First-principles data

crystal	space group	case	functional	remark	result	experiment
vanadium dihydride	Fm$\bar{3}$m	lattice fixed to that of TiH$_2$	CHGNet 0.3.0 (machine-learned potential)	-	lowest optical phonon frequency at Γ (imaginary shown as negative) 407.8 1/cm	-
Pt$_3$S$_8$V	P2/m	-	GGA-PBE	-	DOS within ~0.4 eV of E$_F$ 0.338 states/eV per atom; spin polarization near E$_F$ 61.76 %; maximum local spin moment 1.214 μB	-
InGa2AlO6	R3	+3% uniaxial strain along [0001]	MACE-MPA-0 (machine-learned potential)	-	V/N 10.5 Å3/atom	-
ordered ZnS$_{0.6}$Se$_{0.4}$	R3m	-	GGA-PBEsol	-	E$_f$ -0.74 eV per atom	-
Ga$_7$N$_2$P$_5$	R3m	ε$_{biax}$ = +0.5% in the (0001) plane	PET-OMat-S (machine-learned potential)	-	V/N 18.3 Å3/atom	-
AlBNP	Cm	uniaxial ε_[001] = +1%, ε$_⊥$ = 0	GGA-PBEsol	-	DOS within ~0.2 eV of E$_F$ 0.130 states/eV per atom; strain energy 0.943 meV/atom; uniaxial stress σ (positive in tension) 2.710 GPa	-
BaHfO$_6$SnSr	F$\bar{4}$3m	-	HSE06@PBE	-	calculated E$_g$ 5.88 eV	-
Cr$_3$O$_8$Sn	C2/m	-	DFT-LDA	doubtful: the average over energy may be far from the value at the Fermi level itself, and can even change the other way	spin polarization near E$_F$ 86.38 %	-
ZnSnO2	P4mm	-	r²SCAN	doubtful	hole eff. mass (directional harmonic avg.) 1.091 mₑ	-
ordered Sn$_{0.25}$Ge$_{0.75}$Br$_2$	P$\bar{6}$m2	ε$_{biax}$ = -1.5% in the (0001) plane	rev-vdW-DF2	-	a 3.864 Å; lattice constant c 29.64 Å; theoretical density 4.228 g/cc; average distance from each atom to its closest neighbor 2.888 Å; minimum first-shell distance around Sn 2.983 Å; maximum first-shell Sn–neighbour separation r$_{max}$ 2.983 Å	-
Cr$_2$P$_4$TaW	Amm2	-	GGA-PBEsol	-	V/N 13.5 Å3/atom	-
AsCo$_6$P$_3$Sc	P$\bar{6}$m2	-	GGA-PBE	-	theoretical density 7.191 g/cc; average distance from each atom to its closest neighbor 2.293 Å; a 6.597 Å; lattice constant c 3.471 Å; average first-shell bond length around the Co site 2.445 Å	-
MgHg4O5	R3m	-	MACE-MPA-0 (machine-learned potential)	-	V/N 17.2 Å3/atom	-
AlCu$_2$Ni	P2/m	ε$_{biax}$ = +2.4% in the (010) plane	DFT-LDA	-	V/N 11.6 Å3/atom	-
GeN$_4$Sn$_2$	P2$_1$/m	-	GGA-PBE	-	theoretical density 5.556 g/cc; average distance from each atom to its closest neighbor 1.939 Å; a 8.627 Å; cell parameter along the b axis 3.344 Å; lattice constant c 8.694 Å; β angle of the conventional unit cell 119.2 °	-
Hf$_2$Se$_6$Ta	-	2D sheet, +0.8% in-plane biaxial strain	DFT-LDA	-	WF 5.20 eV	-
ordered Hf$_{0.75}$Ti$_{0.25}$O$_2$	Immm	-	GGA-PBE	doubtful	conduction-band effective mass 1.41 mₑ	-
AuPdSn2	P3m1	-	PET-OMat-S (machine-learned potential)	-	lowest optical phonon frequency at Γ (imaginary shown as negative) 31.04 1/cm	-
Cu$_2$F$_7$InMn	Imma	-	PBE+U	-	V/N 14.5 Å3/atom	-
In4Ga3AlN8	P-4	-	PET-MAD-S 1.6 (machine-learned potential)	-	elastic stiffness c44 114.3 GPa; ν$_{VRH}$ 0.290; empirically predicted hardness H$_V$ 12.08 GPa; polycrystalline longitudinal sound velocity 6.530 km s⁻¹; S-wave velocity of the polycrystalline material 3.550 km s⁻¹; θ$_D$^el 498.8 K	-
anatase-type tin(IV) oxide	I4$_1$/amd	+1% uniaxial strain parallel to [001]	DFT-LDA	-	a 3.966 Å; lattice constant c 10.31 Å; theoretical density 6.171 g/cc; average distance from each atom to its closest neighbor 2.044 Å; minimum first-shell distance around O 2.044 Å; maximum first-shell O–neighbour separation r$_{max}$ 2.081 Å	unstrained SnO2 (P42/mnm): density 6.99 g/cm³
SSe$_3$TiW	P3m1	ε$_{biax}$ = -4.5% in the (0001) plane	PBE+D3(BJ)	-	DOS within ~0.2 eV of E$_F$ 0.312 states/eV per atom; strain energy 50.45 meV/atom; average of the two in-plane principal stresses (tension taken as positive) -9.171 GPa	-
O$_3$RuTi	R3c	-	GGA-PBE	-	V/N 10.4 Å3/atom	-
B2 CuTi	Pm$\bar{3}$m	relaxed from the CsCl structure type	GGA-PBE	-	theoretical density 6.289 g/cc; average distance from each atom to its closest neighbor 2.673 Å; a 3.087 Å; d$_{min}$(Cu–any atom) 2.673 Å	CuTi (amorphous): density 6.25 g/cm³
ferroelectric LiNbO3	R3c	-2% uniaxial strain along [11-20]	GGA-PBE	-	calculated E$_g$ 3.38 eV	unstrained LiNbO3 (R3c): optical gap 3.9 eV (single crystal)
TaTe2	P63/mmc	-	PBE+D3(BJ)	-	lowest optical phonon frequency at Γ (imaginary shown as negative) 21.22 1/cm	-
InHF2	P4/mmm	-2.4% biaxial strain in the (001) plane, other dimensions held	PBEsol+D3(BJ)	-	conduction-band effective mass 0.30 mₑ	-
ordered Si$_{0.125}$Ge$_{0.875}$	Pmm2	[100]–[010] shear strain: +0.75%	GGA-PBE	-	strain energy 0.084 meV/atom; shear stress component 0.236 GPa	-
klockmannite cupric selenide	P6$_3$/mmc	-2% uniaxial strain parallel to [0001]	PET-OMAD-S (machine-learned potential)	-	V/N 19.1 Å3/atom	unstrained CuSe (P63/mmc): volume 19.31 Å³/atom (diffraction)
Hf4SeS3Te4	-	sheet, +2% biaxial strain in its plane	GGA-PBE	doubtful	WF 4.64 eV	-
Pt$_2$S$_2$Se$_4$Ti	-	2D sheet	DFT-LDA	-	hole eff. mass (directional harmonic avg.) 0.295 mₑ	-
Mo$_2$Re$_2$S$_5$Se$_3$	Cm	ε$_{biax}$ = +3.6% in the (100) plane	PBE+D3(BJ)	doubtful	DOS within ~0.4 eV of E$_F$ 0.526 states/eV per atom	-